First-principles data

germanium diselenide in I-42d / DFT (PBE) / cell volume per atom: 29.4 Å³ per atom
Ba2Mn2OSe2F2 in I4/mmm / CHGNet 0.3.0 (machine-learned potential) / cell volume per atom: 20.8 Å³ per atom
AuCuSn2 in Imm2 / PET-OMat-S (machine-learned potential) / cell volume per atom: 21.7 Å³ per atom
CSi3 in P3m1 / DFT (PBE) / cell volume per atom: 14.9 Å³ per atom
Sn3Si2Ge3 in Cm / PET-MAD-S 1.6 (machine-learned potential) / cell volume per atom: 26.7 Å³ per atom
In3Al5As8 in Amm2 / DFT-LDA / cell volume per atom: 24.0 Å³ per atom
TiVSi4 in F222 / MACE-MPA-0 (machine-learned potential) / cell volume per atom: 13.2 Å³ per atom
BaAu2O4 in I41/a / MACE-MPA-0 (machine-learned potential) / cell volume per atom: 16.1 Å³ per atom; vs experimental value: volume = 15.14 Å³/atom (diffraction)
AlBNP in P3m1 / DFT (r2SCAN) / cell volume per atom: 11.5 Å³ per atom
CsNaH2O2 in Pm / SevenNet-0+D3(BJ) (machine-learned potential) / cell volume per atom: 17.9 Å³ per atom
Pd2GeSi in Pmn21 / MACE-MPA-0 (machine-learned potential) / cell volume per atom: 15.5 Å³ per atom
rock-salt lithium chloride / PET-MAD-S 1.6 (machine-learned potential) / cell volume per atom: 16.8 Å³ per atom; vs experimental value: volume = 17.00 Å³/atom (diffraction)
hafnium carbide in Immm / DFT (PBE) / cell volume per atom: 12.5 Å³ per atom
AlGaAs2 in Cm / PET-MAD-S 1.6+D3(BJ) (machine-learned potential) / cell volume per atom: 22.5 Å³ per atom
CdSiBi2 in I-42d / DFT (PBEsol) / cell volume per atom: 33.0 Å³ per atom
BiSbSe2Te in R3m / PET-OMat-S+D3(BJ) (machine-learned potential) / cell volume per atom: 29.1 Å³ per atom